Task: estimate the r2SCAN+D4 result for Bi2PtTe4 (R-3m, #166).
Answer: atomic volume 30.1 Å3/atom

Task: estimate the GGA-PBEsol result for Pa3Ge (Pm-3m, #221).
Answer: atomic volume 21.6 Å3/atom

Q: What does r²SCAN give for Ti2Co4BeSi (I4_1/amd, #141)?
A: The atomic volume is 11.3 Å3/atom.

Task: estimate the r2SCAN+U result for Tl3CuO2 (P21/c).
Answer: atomic volume 23.2 Å3/atom

Q: What does r²SCAN give for Na2BaW2O8 (R-3, #148)?
A: The atomic volume is 15.2 Å3/atom.

Task: estimate the r2SCAN+rVV10 result for Na3SnBi2 (Cmcm).
Answer: atomic volume 27.0 Å3/atom

Q: What does r²SCAN give for Tl2Ga3Al3Te10 (R32)?
A: The atomic volume is 33.8 Å3/atom.

As measured, Al2O3 (R-3c) has a volume of 8.49 Å³/atom (diffraction).
Task: estimate the r²SCAN result for α-Al2O3.
Answer: atomic volume 8.5 Å3/atom

In the lab, Y2Si2O7 (C2/m) shows a volume of 12.92 Å³/atom (280 K, diffraction).
Task: estimate the r²SCAN result for beta-Y2Si2O7 (C2/m, #12).
Answer: atomic volume 13.0 Å3/atom

Task: estimate the r²SCAN result for KBaTiTaO6 (R3m, #160).
Answer: atomic volume 12.9 Å3/atom

Task: estimate the GGA-PBEsol result for Cu5Te4 (Pmm2, #25).
Answer: atomic volume 20.2 Å3/atom

Q: What does vdW-DF3-opt2 give for BHS (R3m, #160)?
A: The atomic volume is 12.5 Å3/atom.

Task: estimate the r2SCAN+rVV10 result for Ba2BiF2 (I4/mmm).
Answer: atomic volume 27.6 Å3/atom

In the lab, MnO2 (P42/mnm) shows a volume of 9.26 Å³/atom (diffraction).
Q: What does HSE06 give for pyrolusite (MnO2)?
A: The atomic volume is 9.1 Å3/atom.

Q: What does r2SCAN+U give for Fe2F9 (R32, #155)?
A: The atomic volume is 12.0 Å3/atom.

Experiment gives ZnSeO3 (Pbca) a volume of 13.40 Å³/atom (diffraction).
Task: estimate the r2SCAN+rVV10 result for ZnSeO3 (Pnma, #62).
Answer: atomic volume 11.3 Å3/atom

Q: What does r²SCAN give for HfWNi2B2 (Pmn21)?
A: The atomic volume is 10.9 Å3/atom.

Task: estimate the r²SCAN result for CsNa2As4 (P4/mmm, #123).
Answer: atomic volume 24.9 Å3/atom

Task: estimate the r²SCAN result for Mg5Ag2Sb4 (I-4, #82).
Answer: atomic volume 26.7 Å3/atom

Task: estimate the r²SCAN result for Y2Se3 (Immm) (no spin).
Answer: atomic volume 29.4 Å3/atom

Task: estimate the r²SCAN result for PdPbBi (I4mm, #107).
Answer: atomic volume 25.4 Å3/atom

Task: estimate the GGA-PBEsol result for YZrRu (Pnma, #62).
Answer: atomic volume 21.4 Å3/atom

Task: estimate the r²SCAN result for Ru2InGa4Al (Pnnm, #58).
Answer: atomic volume 18.1 Å3/atom

Task: estimate the r2SCAN+rVV10 result for OsAs4 (P2_1/c, #14).
Answer: atomic volume 18.7 Å3/atom

Task: estimate the r²SCAN result for Li11Ni5Ge4O17F3 (P-1, #2).
Answer: atomic volume 8.5 Å3/atom

Q: What does r2SCAN+rVV10 give for BaPr3Cu4 (R-3m, #166)?
A: The atomic volume is 27.4 Å3/atom.

Q: What does r2SCAN+rVV10 give for ZnPt2Te2 (R-3m)?
A: The atomic volume is 20.4 Å3/atom.

Measurements on Nd2WO6 (C2/c) find a volume of 13.86 Å³/atom (diffraction).
Task: estimate the HSE06 result for Nd2WO6 (P2_12_12_1, #19).
Answer: atomic volume 14.7 Å3/atom

Task: estimate the r²SCAN result for Pb2Dy2O7 (Fd-3m).
Answer: atomic volume 13.7 Å3/atom

Task: estimate the r2SCAN+D4 result for AlSi2S (P-3m1, #164).
Answer: atomic volume 21.1 Å3/atom

Task: estimate the r²SCAN result for RhB (P-6m2, #187).
Answer: atomic volume 10.4 Å3/atom

Q: What does HSE06 give for PbZnO2 (Cmcm, #63)?
A: The atomic volume is 16.8 Å3/atom.